First-principles data

Q: What does r2SCAN give for HgTe (F-43m) (-1.5% uniaxial strain along [110])?
A: The mean atomic volume is 35.4 Å³ per atom.
Experimentally, unstrained HgTe (F-43m) has a volume of 34.01 Å³/atom (diffraction).